Computed values

- SrTeO4 in Pbcn, no. 60: r²SCANh calculated electronic band gap 4.20 eV
- In3GaP4 in P-43m: TASK calculated electronic band gap 1.96 eV [experiment: In0.75Ga0.25P (P63mc): band gap = 1.6 eV (nanostructure, 10 K, photoluminescence assigned to band-to-band emission)]
- Re6Cs4S13 in C2/c, no. 15: an optimally tuned hybrid with spin-orbit coupling calculated electronic band gap 2.43 eV
- Sr2TiO9As2 in P21/c, no. 14: HSE06 calculated electronic band gap 5.01 eV
- NbCu3Te2Se2 in Cmm2, no. 35: HSE06 calculated electronic band gap 1.65 eV
- antiperovskite Mg3AsN: HSEsol calculated electronic band gap 2.28 eV
- scheelite-type CrSrO4: HSE06 calculated electronic band gap 3.85 eV [experiment: CrSrO4 (P21/c): optical gap = 2.45 eV (taken as an indirect gap, at an unstated temperature, by optical absorption, on a single crystal)]
- OsTa8 in R-3, no. 148: r²SCAN+rVV10 calculated electronic band gap 0.00 eV